Computed values

We ran Tersoff (force field) on GeSi11 (Pmm2) (+3% uniaxial strain along [010], other dimensions held) and found that its lowest zone-centre optic mode frequency (negative when imaginary) is 99.14 cm^-1. When Ge (P43212) is calculated with vdW-DF-cx, the calculated VBM–CBM gap is 0.29 eV. We ran PBEsol on CdZnSSe (R3m) (under biaxial strain of +1% in the (0001) plane, other dimensions fixed) and found that its calculated VBM–CBM gap is 0.56 eV. As measured, Cd0.5Zn0.5S0.5Se0.5 (wurtzite, P63mc) has a band gap of 2.43 eV (film, 300 K, optical transmission). When Sc₂GaAlO₆ (R3) is calculated with GW (G₀W₀@PBE), the calculated VBM–CBM gap is 6.37 eV.